Calculations on ZnPdLa4 (space group P4/mcc) with vdW-DF2 yield a N(E) within ~0.4 eV of E_F of 1.347 states/eV per atom.
Calculations on Si at the P position (site 1 of 5) in Ga5In3P8 (space group Amm2) (1 in 16) with HLE16 yield a theoretical widest gap in the density of states around E_F of 1.194 eV and a theoretical E_gap (HOMO-LUMO) of 0.000 eV.
Calculations on In4SiCS2 (space group I-42m) with hybrid DFT (HSE06) yield a polycrystalline shear modulus in the Voigt-Reuss-Hill approximation of 33.14 GPa, a Hill Young's modulus E_H of 85.77 GPa, an enthalpy of mixing ΔH_mix from the P-4m2 end members In2CS and In2SiS of -1.661 meV per atom, a Poisson's ratio (Voigt–Reuss–Hill average) of 0.294, a polycrystalline longitudinal sound velocity of 4.799 km/s and a speed of sound (shear waves, polycrystal) of 2.593 km/s.
Calculations on a (010) slab of Zn4CdSe4Te (space group Imm2) (8.2 Å film) with MACE-MPA-0+D3(BJ) (machine-learned potential) yield a surface energy γ of 0.5 J m-2.
With hybrid DFT (HSE06), we obtain for MgAgCl3 (space group P21/m) a theoretical widest gap in the density of states around E_F of 4.331 eV and a theoretical E_gap (HOMO-LUMO) of 4.331 eV.
Calculations on Co3Fe2 (space group R-3m) with MACE-MPA-0 (machine-learned potential) (remark: not the ground state) yield a mean atomic volume of 12 Å³/atom.
Calculations on the (010) surface of MoRuNi (space group P21/m) (10.6 Å film) with r²SCAN+rVV10 yield a vacuum work function of 4.9 eV.
Calculations on a neutral Au interstitial in WAs2 (space group C2/m) (36-atom cell) with optB86b-vdW yield a N(E) within ~0.4 eV of E_F of 0.386 states/eV per atom.
With r²SCAN+rVV10, we obtain for arsenic(III) selenide (space group C2/m) a length of lattice vector a of 13.67 Å, a cell length b of 3.735 Å, a length of lattice vector c of 9.493 Å and a β (conventional cell) of 94.80 deg. In experiments on As2Se3 (C2/m), a = 13.37, b = 3.73, c = 9.31 Å (powder, diffraction, on the paper's own axes).
Calculations on InAg2BSe4 (space group I-4) with DFT (PBEsol) yield an electron effective mass m* of 0.07 m_0.
Calculations on the (110) surface of Sr2PdCuAs4 (space group Amm2) (7.9 Å film) with DFT (r2SCAN) yield a surface energy γ of 0.7 J m-2.
Calculations on a neutral vacant Ge site (5-fold site) in Pt2YGe2 (space group P4/nmm) (30-atom cell, from the pure elements) with PET-OMat-S (machine-learned potential) yield a defect formation energy of 2.1 eV.